Computed values

Task: estimate the DFT (r2SCAN) result for trigonal titanium oxide Ti$_{6}$O (space group P-31m, #162) (biaxial ε$_{∥}$ = +1%, (11-20) plane).
Answer: lattice constant a 5.131 Å, lattice constant c 4.773 Å, density 4.670 g/cm³, mean distance to the nearest neighbour 2.093 Å, shortest distance from Ti to its first shell of neighbours 2.083 Å and longest distance from Ti to its first shell of neighbours 2.101 Å
In the lab, unstrained Ti6O (P-31m) shows a = 5.13, c = 4.74 Å (diffraction).

Task: estimate the r2SCAN+D3(BJ) result for monoclinic InGeS$_{3}$ (space group C2/m, #12) (biaxial ε$_{∥}$ = -1%, (001) plane).
Answer: lattice constant a 12.21 Å, lattice constant b 3.591 Å, lattice constant c 10.24 Å, density 4.193 g/cm³, mean distance to the nearest neighbour 2.307 Å and shortest distance from S to its first shell of neighbours 2.218 Å

Task: estimate the DFT (r2SCAN) result for monoclinic La$_{3}$Te$_{2}$S (space group C2/m, #12).
Answer: lattice constant a 7.624 Å, lattice constant b 4.402 Å, lattice constant c 11.14 Å, density 6.255 g/cm³, mean distance to the nearest neighbour 3.100 Å and mean distance from S to its 6 nearest neighbours 2.971 Å

Task: estimate the DFT-PBEsol result for trigonal yttrium scandium indium nitride Y$_{3}$Sc$_{2}$InN$_{6}$ (space group P3m1, #156).
Answer: lattice constant a 3.334 Å, lattice constant c 16.14 Å, density 5.938 g/cm³ and mean distance to the nearest neighbour 2.331 Å

Task: estimate the DFT (r2SCAN) result for trigonal AlGa$_{2}$BP$_{4}$ (space group P3m1, #156).
Answer: lattice constant a 3.691 Å, lattice constant c 12.34 Å, density 3.435 g/cm³ and mean distance to the nearest neighbour 2.217 Å

Q: What does DFT-PBEsol give for tetragonal europium dicarbide (space group I4/mmm, #139) (biaxial ε$_{∥}$ = +2%, (001) plane)?
A: The lattice constant a is 3.885 Å, the lattice constant c is 6.416 Å, the density is 6.034 g/cm³, the mean distance to the nearest neighbour is 1.708 Å, the shortest distance from Eu to its first shell of neighbours is 2.570 Å and the longest distance from Eu to its first shell of neighbours is 2.821 Å.

Task: estimate the DFT (r2SCAN) result for CaZnSn (space group P63mc) (at 1 GPa).
Answer: lattice constant a 4.622 Å, lattice constant c 7.508 Å, density 5.359 g/cm³, mean distance to the nearest neighbour 2.844 Å, shortest distance from Sn to its first shell of neighbours 2.756 Å and longest distance from Sn to its first shell of neighbours 3.397 Å
As measured, CaZnSn (P63mc) at ambient pressure has a = 4.655, c = 7.628 Å (diffraction).

Task: estimate the DFT (r2SCAN) result for orthorhombic SnHf$_{2}$GeO$_{8}$ (space group Cmmm, #65).
Answer: lattice constant a 6.647 Å, lattice constant b 6.713 Å, lattice constant c 6.254 Å, density 8.049 g/cm³ and mean distance to the nearest neighbour 1.974 Å

Q: What does DFT (r2SCAN) give for ScCuOS (space group P4/nmm) (at 5 GPa)?
A: The lattice constant a is 3.585 Å, the lattice constant c is 8.100 Å, the density is 4.994 g/cm³, the mean distance to the nearest neighbour is 2.213 Å and the mean distance from the Sc site to its 4 nearest neighbours is 2.067 Å.

Task: estimate the DFT (r2SCAN) result for tetragonal intermetallic MgRu$_{2}$Al$_{3}$ (space group P4/mmm, #123).
Answer: lattice constant a 3.073 Å, lattice constant c 9.348 Å, density 5.780 g/cm³ and mean distance to the nearest neighbour 2.595 Å

Q: What does DFT (r2SCAN) give for rhombohedral Al$_{3}$GaP$_{2}$Sb$_{2}$ (space group R3m, #160)?
A: The lattice constant a is 4.116 Å, the lattice constant c is 40.45 Å, the density is 3.828 g/cm³, the mean distance to the nearest neighbour is 2.466 Å, the shortest distance from P to its first shell of neighbours is 2.368 Å and the longest distance from P to its first shell of neighbours is 2.480 Å.

Task: estimate the DFT (r2SCAN) result for cubic calcium indium oxide Ca$_{3}$InO (space group Pm-3m, #221).
Answer: lattice constant a 4.871 Å, density 3.607 g/cm³ and mean distance to the nearest neighbour 2.637 Å

Q: What does DFT (r2SCAN) give for o-MAX AlMo$_{2}$TiC$_{2}$?
A: The lattice constant a is 2.987 Å, the lattice constant c is 18.75 Å, the density is 6.664 g/cm³ and the mean distance to the nearest neighbour is 2.231 Å.
Measurements on AlMo2TiC2 (P63/mmc) find a = 2.997, c = 18.661 Å (powder XRD).

Task: estimate the DFT (r2SCAN) result for orthorhombic TaCu$_{3}$Se$_{2}$Te$_{2}$ (space group Cmm2, #35).
Answer: lattice constant a 8.148 Å, lattice constant b 8.351 Å, lattice constant c 5.800 Å, density 6.604 g/cm³ and mean distance to the nearest neighbour 2.485 Å

Task: estimate the r2SCAN+D3(BJ) result for triclinic tungsten sulfide tetrachloride (space group P-1, #2).
Answer: lattice constant a 6.067 Å, lattice constant b 6.922 Å, lattice constant c 8.200 Å, density 3.816 g/cm³ and mean distance to the nearest neighbour 2.227 Å
When it is measured, a = 6.092 Å (single crystal, single-crystal X-ray diffraction, on the paper's own axes) and the density is 3.76 g/cm³ (single crystal, X-ray density, X-ray diffraction).

Task: estimate the DFT (r2SCAN) result for Ca2Cu3 (space group P-3m1).
Answer: lattice constant a 4.118 Å, lattice constant c 8.051 Å, density 3.803 g/cm³ and mean distance to the nearest neighbour 2.575 Å